Computed values

MgScHfFe (P4mm), (110) surface, 4.3 Å film
functional: hybrid DFT (HSE06)
DOS near EF (about ±0.2 eV): 0.693 states/eV per atom

Y5Ge3 (P63/mcm)
functional: vdW-DF2
DOS near EF (about ±0.4 eV): 0.620 states/eV per atom

Ti6TaSiC4 (P-6m2), Sc substituting for Ta, 1 in 4
functional: MS-B86bl
DOS near EF (about ±0.4 eV): 0.434 states/eV per atom

Pb4 Se4 Sn1 Te1 (Cm), neutral missing Pb atom (VPb) (site 4 of 4), 30-atom cell
functional: SCAN
computed widest band gap in the vicinity of the Fermi level: 0.757 eV
computed HOMO-LUMO gap: 0.000 eV
measured: undoped Pb4 Se4 Sn1 Te1 (alloy, Fm-3m): band gap = 0.14 eV (300 K, handbook value)

Ca1 Mg1 P2 Sr1, thin film exposing the (110) face, about 8 Å thick (on the ordered crystal's own axes)
functional: DFT (PBEsol)
EA: 2.2 eV

perovskite CaNbO3
functional: r2SCAN+D3(BJ)
remark: doubtful: it includes the strain energy of another functional's geometry
formation enthalpy: -3.1 eV per atom

Fe2 Pr1 Si2 (I4/mmm)
functional: DFT (PBEsol)
magnetic moment per atom: 0.3 μ_B/atom

Co5NiAg2 (Cm), neutral Co vacancy (site 1 of 5), 24-atom cell
functional: DFT (PBEsol)
average nearest-neighbor outward relaxation at the defect site: -0.014 angstrom
maximum host-atom displacement: 0.107 angstrom

Al1 N1 Ni1 Sc1(101) surface (P4/nmm), 9.4 Å film
functional: hybrid DFT (HSE06)
computed energy band gap: 0.0 eV

Au2 Mg3 Zn2 (Cmmm), neutral H at an interstitial site (H(i)), 28-atom cell
functional: HSE03
remark: doubtful
DOS near EF (about ±0.4 eV): 0.228 states/eV per atom

BeZnGe2As4 (I-42m), (100) surface, 13.8 Å film
functional: optPBE-vdW
work function Φ: 4.7 eV

Po (R-3m)
functional: HSE12
computed energy band gap: 0.0 eV
measured: band gap = 0 eV (β, simple rhombohedral, metallic, no gap)

Pd3 Pt1 Sb1 (C2/m), neutral missing Sb atom (VSb), 30-atom cell
functional: rMS-RPBEl
DOS near EF (about ±0.4 eV): 0.808 states/eV per atom

Al2 Au1 Cu3(001) surface (I41/amd), 17.2 Å film
functional: DFT (PBEsol)
E_surf: 1.8 J/m2

C2 Ge4 Si1 Sn1 (Pm)
functional: hybrid DFT (HSE06)
computed energy band gap: 0.0 eV

Sc2Zr2N3 (C2/m), (001) surface, 10.9 Å film
functional: SOGGA
computed energy band gap: 0.0 eV

Ga1 La3 O1 (P4/mmm)
functional: hybrid DFT (HSE06)
remark: doubtful: it includes the strain energy of another functional's geometry
formation enthalpy: -1.3 eV per atom

B2 Co1 Ni1 (Amm2)
functional: DFT (r2SCAN)
mean atomic volume: 8 Å³/atom

Mg1 Ta1 Ti1(110) surface (P4/nmm), 6.9 Å film
functional: r2SCAN+SOC
DOS near EF (about ±0.2 eV): 1.163 states/eV per atom

C1 Mo2 Pr1 Si2 (P4/mmm)
functional: DFT (r2SCAN)
DOS near EF (about ±0.4 eV): 0.489 states/eV per atom

Cl1 F3 Pd1 Rb2(110) surface (Amm2), 8.9 Å film
functional: r2SCAN+SOC
ionization energy: 4.9 eV

Cl2 Cu1 K1, thin film exposing the (11-20) face, about 10 Å thick (on the ordered crystal's own axes), with Rb for the outermost K
functional: vdW-DF2
EA: 2.7 eV

InGaAlAsSb2 (P1)
functional: hybrid DFT (HSE06)
median ħω of optical transitions: 3.957 eV

Ge2 Nb1 Ni1(100) surface (P4/nmm), 11.0 Å film
functional: DFT (r2SCAN)
remark: doubtful
work function Φ: 4.5 eV

Al1 Cu4 Hf1 (F-43m), Ag on the Cu site (AgCu), 1 in 16
functional: DFT (r2SCAN)
DOS near EF (about ±0.4 eV): 0.416 states/eV per atom

Ag2MnCr2S6 (C2/m), (010) surface, 15.4 Å film
functional: hybrid DFT (HSE06)
largest local magnetic moment (spin contribution): 3.564 μ_B

As1 C1 Ti2 (R-3m), Mn on the Ti site (MnTi), 1 in 14
functional: PBEsol+DMFT
largest lasting magnetic moment of any d shell in the paramagnetic regime: 0.658 μ_B
highest instantaneous on-site magnetic moment of the d electrons: 2.090 μ_B

Pt3 Se7 Te1 Zr1 (P3m1), neutral interstitial Zr (Zr(i)), 36-atom cell, from the pure elements
functional: N12
remark: doubtful: it includes the strain energy of another functional's geometry
E_form: -1.3 eV

Ca4 Pd5 Zr1(101) surface (P4/mmm), 10.1 Å film
functional: DFT (r2SCAN)
work function Φ: 3.4 eV

Ba6 Hg2 In3 Zn1 (Immm)
functional: MACE-MPA-0 (machine-learned potential)
compression modulus: 26 GPa

Ga4 S1 Se2 Te1 (Pm)
functional: PBEsol+D3(BJ)
CBM effective mass: 0.19 m₀

ordered In0.5Al0.5Se(001) surface (C2/c), 9.8 Å film
functional: HISS
computed energy band gap: 2.0 eV